Calculated properties

With HSE06, we obtain for Mg2V3O8 (C2/m) a largest single-site spin moment (m_max) of 0.982 μB. Calculations on RbCrSe2O8 (P-3) (on the lattice of RbCrS2O8) with vdW-DF2 yield a largest single-site spin moment (m_max) of 2.701 μB. With r2SCAN, we obtain for K4NiO4 (C2/m) (ferromagnetic) a largest single-site spin moment (m_max) of 0.964 μB. With PBEsol, we obtain for Sc2MnTeO8 (Cmmm) (antiferromagnetic order between adjacent (001) planes) a largest single-site spin moment (m_max) of 2.722 μB, a median photon energy hν for optical transitions of 5.552 eV and an energy relative to the FM-initialized state of -1.95 meV per Mn atom. With HSE06, we obtain for PuI3 (P6_3/m) a largest single-site spin moment (m_max) of 5.023 μB. With HSE06, we obtain for Ca2NiO4 (I4/mmm) (antiferromagnetic order between adjacent (110) planes) a largest single-site spin moment (m_max) of 0.000 μB. Calculations on CaFeOS (P2_1) (in the CaFeOSe lattice) with GAM yield a largest single-site spin moment (m_max) of 3.414 μB. With HSE06, we obtain for ilmenite NiTiO3 (R-3) (remark: not the ground state) a largest single-site spin moment (m_max) of 1.733 μB. When NiTiO3 (R-3) is measured, the ordered moment is 2.3 μB (for Ni, neutron diffraction). With r2SCAN, we obtain for Na2Mn3Cl8 (R-3m) (spins 120° order) a largest single-site spin moment (m_max) of 4.454 μB and a relative total energy (ferromagnetic start = 0) of -1.109 meV per Mn atom. Calculations on YV2O6 (P-31m) with TPSS yield a largest single-site spin moment (m_max) of 0.571 μB. Calculations on MnGe3Te4 (R-3m) with HSE12 yield a largest single-site spin moment (m_max) of 4.527 μB. Calculations on GeCu2O4 (C2/c) with r2SCAN yield a largest single-site spin moment (m_max) of 0.664 μB. When GeCu2O4 (I41/amd) is measured, the ordered moment is 0.89 μB (for Cu, roughly, at 2 K, by neutron diffraction, on a powder). Calculations on BiVCl6 (R-3) (+1% uniaxial deformation along [0001]) with BEEF-vdW yield a largest single-site spin moment (m_max) of 1.860 μB, an elastic strain energy of 0.270 meV per atom and a uniaxial stress (tension positive) of 0.372 GPa. With OFR2, we obtain for CsKRhF6 (P3m1) (+4.5% shear strain between [0001] and [1-100]) a largest single-site spin moment (m_max) of 0.695 μB. With r2SCAN+D3(BJ), we obtain for orthorhombic CuGeO3 (Pmma) a largest single-site spin moment (m_max) of 0.687 μB. Calculations on Zn2VSe4 (I-4) (+2.4% biaxial strain in the (001) plane, other dimensions held) with HSE06 yield a largest single-site spin moment (m_max) of 1.219 μB. With PBE+U, we obtain for Eu2Mn6Co8Ga3 (R-3m) a largest single-site spin moment (m_max) of 6.690 μB. Calculations on SrCuF4 (I4/mcm) with TASK yield a largest single-site spin moment (m_max) of 0.760 μB. With PBEsol, we obtain for EuFCl (P4/nmm) (+1% uniaxial deformation along [001]) a largest single-site spin moment (m_max) of 6.672 μB, an elastic strain energy of 0.231 meV per atom and a uniaxial stress (tension positive) of 0.540 GPa. With revTPSS, we obtain for Y2NiSnO6 (P4/mmm) (remark: doubtful) a largest single-site spin moment (m_max) of 1.442 μB. With rev-vdW-DF2, we obtain for CrAsSe4 (C2/m) (spins 120° spiral) a largest single-site spin moment (m_max) of 2.291 μB and a total energy with respect to the solution started from parallel spins of 104.4 meV per Cr atom. With WC, we obtain for Cs2FeBrF6 (I4/mmm) (ferromagnetic) a largest single-site spin moment (m_max) of 3.910 μB. Calculations on FeAg3F7 (Cmmm) (+1.8% shear, axes [100] and [001]) with HSE06 yield a largest single-site spin moment (m_max) of 4.353 μB. Calculations on CsKUBr6 (F-43m) with HSE03 yield a largest single-site spin moment (m_max) of 1.946 μB.